DFT results

Calculations on orthorhombic ordered Sc$_{0.5}$In$_{0.5}$N [Pmmm] with r2SCAN meta-GGA (remark: doubtful: it includes the strain energy of another functional's geometry) yield an enthalpy of formation of -1.06 eV/atom.

With r2SCAN meta-GGA, we obtain for Ti3V2N5 [Immm] (-1.5% uniaxial strain along [100]) a DOS near E$_{F}$ (about ±0.2 eV) of 0.623 states/eV per atom, a strain energy per atom of 3.032 meV per atom and a longitudinal stress in uniaxial tension (+) or compression (−) of -6.749 GPa.

With DFT-LDA, we obtain for trigonal ordered Ge$_{0.5}$Si$_{0.5}$O$_{2}$ [P-3m1] (remark: doubtful: it includes the strain energy of another functional's geometry) an enthalpy of formation of -2.30 eV/atom.

Calculations on Cr3TaNb2C6 [P-6] with DFT (PBEsol) yield a DOS near E$_{F}$ (about ±0.4 eV) of 0.434 states/eV per atom.

With GFN1-xTB (tight binding), we obtain for rock-salt VC [Fm-3m] an average volume per atom of 8.8 Å^3/atom. In the lab, it shows a volume of 9.14 Å³/atom (diffraction).

Calculations on MgCd2ZnS4 [P3m1] (-3.6% uniaxial strain along [11-20]) with PET-MAD-S 1.6 (machine-learned potential) yield an average volume per atom of 22.9 Å^3/atom.

With DFT (PBE), we obtain for Sc3Ga3WO12 [R3] (on the lattice of In3Ga3WO12) a directionally averaged hole effective mass (harmonic mean) of 2.438 mₑ.

With DFT (PBE), we obtain for PtCuTi [F-43m] (remark: doubtful: it includes the strain energy of another functional's geometry) an enthalpy of formation of -0.10 eV/atom.

Calculations on BaSrZr2O6 [Amm2] with DFT (PBEsol) yield a cell length a of 8.297 Å, a b of 5.870 Å, a lattice constant c of 5.883 Å, a D$_{calc}$ of 5.835 g/cm³ and a mean nearest-neighbor separation of 2.207 Å.

Calculations on monoclinic PdBrCl [Cc] (+1% [100] uniaxial strain) with rev-vdW-DF2 yield a CBM effective mass of 0.66 mₑ.

With LAK, we obtain for WRuIrCo [Pmmm] an average volume per atom of 13.7 Å^3/atom.

Calculations on rhombohedral Li$_{2}$BiNbO$_{6}$ [R-3] (under 8 GPa) with HSE06@PBE yield a computed E$_{g}$ of 3.12 eV.